First-principles data

r2SCAN predicts that NaLiSn4As4 [P2/m] (+0.8% biaxial strain in the (001) plane) has a volume of 25 Å³/atom.
PBEsol gives magnesium tungstate [I41/amd, #141] a calculated band gap of 4.4 eV. As measured, MgWO4 (P2/c) has a band gap of 4.95 eV (77 K, excitation threshold of thermally stimulated luminescence).